Calculated properties

formula & symmetry & case & functional & volume [Å³ per atom] & experiment \\
\hline
Y2Ni2In & P4/mbm & - & DFT-PBE & 20.1 & - \\
Hf₂Ti₃SiCN₃ & Imm2, #44 & under an applied pressure of 1.5 GPa & DFT-PBEsol & 12.4 & - \\
AlIn₂P₂As & I-4m2, #119 & - & DFT-PBEsol & 24.4 & - \\
BaCl₂ (barium chloride) & Pnma, #62 & -2.25% equibiaxial strain in (100) & DFT-PBEsol & 27.6 & unstrained BaCl2 (Pnma): volume 29.24 Å³/atom (diffraction) \\